compound	symmetry	observed	theory	result
silicon(IV) oxide	I-42d, #122	SiO2 (P42/mnm): optical gap = 8.75 eV (single crystal, 290 K, optical absorption threshold)	HSE06	calculated Eg^dir 7.74 eV
KMn4As3	P4/mmm, #123	-	r2SCAN+rVV10	calculated Eg^dir 0.62 eV
Be2Al3BO8	P21/m, #11	-	HSE06	calculated Eg^dir 8.60 eV
argentic fluoride	P41212, #92	AgF2 (alpha-AgF2, Pbca): band gap = 2.2 eV (ceramic, spectroscopic ellipsometry); AgF2 (orthorhombic, Pbca): density = 5.942 g/cm³	PBE0	calculated Eg^dir 3.47 eV; ρ_calc 5.42 g/cc; energy relative to competing phases 21 meV per atom
Hf2O3Se	R-3m, #166	-	r2SCAN+rVV10	calculated Eg^dir 2.00 eV
ordered Hg0.2Zn0.8Se	P21, #4	-	HSE06	calculated Eg^dir 1.87 eV
MgGeO2(OH)2	P21	-	HSE06+D3	calculated Eg^dir 5.41 eV; ρ_calc 4.42 g/cc
Cu4SnO4	P2/c, #13	-	r2SCAN+rVV10	calculated Eg^dir 0.84 eV
Cs2AgNbSe4	Fddd	-	HSEsol	calculated Eg^dir 2.47 eV; bandgap calculated with spin–orbit coupling (SOC) 2.24 eV; ρ_calc 4.75 g/cc; energy relative to competing phases 14 meV per atom
MnInO(AsO4)	C2/c, #15	-	HSE06	calculated Eg^dir 2.34 eV
K5AgS2	I4/mcm, #140	-	HSE06	calculated Eg^dir 1.95 eV; bandgap calculated with spin–orbit coupling (SOC) 1.76 eV
NaFeGeO4	Pnma, #62	-	HSE06	calculated Eg^dir 2.89 eV